compound	space group	system	experiment	method	remark	result
Hf2ZrNbS8 (hafnium zirconium niobium sulfide)	Pm, no. 6	two-dimensional structure, 2-layer	-	r2SCAN+D3(BJ)	-	avg. NN distance rNN 2.514 angstrom; vertical distance between the top and bottom atoms 8.828 angstrom; average layer-to-layer distance 5.871 angstrom
PSb2Y3	I4/mmm, no. 139	(100) slab, 4.2 Å slab	-	DFT (r2SCAN)	-	γ_surf 0.98 J m-2
intermetallic Ru2Ga	P21/m, no. 11	-	-	DFT-PBEsol	doubtful: it relaxed to a cell whose proportions differ from the given one's by over 8%	mean density of states in a window of roughly ±0.4 eV centred on EF 0.792 states/eV per atom
Se8Sn3Te	R-3m, no. 166	two-dimensional structure, thickness 1 layer	-	r2SCAN+D3(BJ)	-	E_f -0.24 eV/atom
intermetallic Ti4FeRh	P4/mmm, no. 123	(110) slab, 4.2 Å slab	-	DFT-PBEsol	-	work function Φ 4.18 eV
GaSb (gallium antimonide)	I-4m2, no. 119	(100) slab, 13.6 Å slab	-	r2SCAN+rVV10	doubtful: it includes the strain energy of another functional's geometry	γ_surf 0.60 J m-2
intermetallic Ir2AuZn3	P4/mmm, no. 123	(110) slab, 8.7 Å slab	-	DFT (LDA)	-	mean density of states in a window of roughly ±0.2 eV centred on EF 0.548 states/eV per atom
AsCaO8PSr2	R3m, no. 160	-	-	DFT (LDA)	-	atomic volume 12.3 Å³/atom
Al7As5P2	I-4m2, no. 119	-	-	hybrid DFT (HSE06)	-	calculated largest eigenvalue gap in the neighborhood of the Fermi level 2.081 eV; calculated E_gap (HOMO-LUMO) 2.081 eV
baryte (BaO4S)	-	point defect V_O (q = 0) (site 2 of 3), calculated in a cell of 48 atoms	-	evGW0@r2SCAN	-	calculated largest eigenvalue gap in the neighborhood of the Fermi level 8.173 eV; calculated E_gap (HOMO-LUMO) 8.173 eV
intermetallic GdPdAl	-	slab cut parallel to the (10-10) plane, ~12 Å thick, outermost Gd replaced by Y	-	DFT-PBEsol	-	work function Φ 3.08 eV
intermetallic Ba3RuPd4Au4	P2, no. 3	-	-	DFT (r2SCAN)	-	E_f -0.43 eV/atom
NaTi5Se8 (sodium titanium selenide)	C2/m, no. 12	point defect Na_i (q = 0), calculated in a cell of 28 atoms	-	r2SCAN+SOC	-	mean density of states in a window of roughly ±0.4 eV centred on EF 0.650 states/eV per atom
KZnSb	P63/mmc	(11-20) surface, 6.7 Å film	-	DFT (r2SCAN)	-	electron affinity 2.91 eV
ordered Cs0.5Rb0.5PbBi	Imm2, no. 44	(010) slab, 10.5 Å slab	-	DFT-PBEsol	-	electron affinity 3.38 eV
intermetallic MgZrPdAg	F-43m, no. 216	point defect V_Mg (q = 0), calculated in a cell of 32 atoms	-	r2SCAN+D3(BJ)	-	mean density of states in a window of roughly ±0.4 eV centred on EF 0.655 states/eV per atom
1T-S2V	P-3m1, no. 164	point defect Al_V, x_Al = 11.1%	-	AM05	-	mean density of states in a window of roughly ±0.4 eV centred on EF 0.637 states/eV per atom; electron spin polarization in an energy window around EF 13.71 %; cell spin magnetic moment 4 Bohr magnetons; maximum atom-resolved spin moment 0.515 Bohr magnetons
SeSnTe	Pnma, no. 62	(001) slab, 8.8 Å slab	-	PBEsol+D3	-	work function Φ 4.67 eV
ordered Sn0.5Ge0.5	P63/mmc, no. 194	(0001) slab, H-passivated thin film, t = 21.2 Å	-	r2SCAN+D3(BJ)	-	electron affinity 4.37 eV
Co3Si (cobalt silicide)	I4/mmm, no. 139	(100) slab, 7.1 Å slab	-	DFT-PBEsol	-	work function Φ 4.90 eV
r-Al2Ti	-	point defect Pd_Al (next to 8 Al and 4 Ti), x_Pd = 12.5%	-	DFT (r2SCAN)	-	mean density of states in a window of roughly ±0.4 eV centred on EF 0.508 states/eV per atom
intermetallic YPt2Zn	P4/mmm, no. 123	point defect Pt_Y (q = 0), calculated in a cell of 32 atoms	-	DFT-PBEsol	-	mean density of states in a window of roughly ±0.4 eV centred on EF 0.304 states/eV per atom
monoclinic ZrO2	P21/c	Ru substituting for Zr, 1 in 8	undoped ZrO2 (P21/c): band gap = 5.5 eV	DD-RSH-CAM	-	calculated largest eigenvalue gap in the neighborhood of the Fermi level 3.814 eV; calculated E_gap (HOMO-LUMO) 3.814 eV; cell spin magnetic moment 2 Bohr magnetons; maximum atom-resolved spin moment 1.370 Bohr magnetons
intermetallic CaYRh2	P4/mmm, no. 123	(110) slab, 9.5 Å slab	-	DFT (LDA)	-	calculated energy band gap 0.00 eV
intermetallic Sr2Ca3IrPd	P-1, no. 2	-	-	DFT (LDA)	doubtful: it includes the strain energy of another functional's geometry	E_f -0.35 eV/atom
intermetallic V2Ni3	Cmcm, no. 63	(110) slab, 8.3 Å slab	-	DFT-PBEsol	-	mean density of states in a window of roughly ±0.2 eV centred on EF 1.071 states/eV per atom; electron spin polarization in an energy window around EF -1.54 %; maximum atom-resolved spin moment 0.588 Bohr magnetons
intermetallic Y6GaSn2	P-62m, no. 189	-	-	DFT-PBEsol	-	E_f -0.59 eV/atom
NbVI6 (niobium vanadium iodide)	P-31m, no. 162	point defect Vac_I (q = 0), relative to the pure elements, supercell of 24 atoms	-	PET-OMat-S+D3(BJ) (machine-learned potential)	-	defect formation enthalpy ΔHf 2.32 eV
HfCoNiSi3 (hafnium cobalt nickel silicide)	R3m, no. 160	point defect Au_Ni, 1 of 4 replaced	-	hybrid DFT (HSE06)	-	substitution energy E_sub 0.98 eV
intermetallic V3W2Mo3	Immm, no. 71	(010) slab, 10.9 Å slab	-	DFT (LDA)	doubtful: it includes the strain energy of another functional's geometry	γ_surf 3.44 J m-2
Ba2Nb5O9 (barium niobium oxide)	P4/mmm, no. 123	point defect Lu_Ba, 1 of 4 replaced	-	r2SCAN+SOC	-	mean density of states in a window of roughly ±0.4 eV centred on EF 0.236 states/eV per atom
intermetallic Ta2Au	I4/mcm, no. 140	-	-	DFT (r2SCAN)	-	atomic volume 18.2 Å³/atom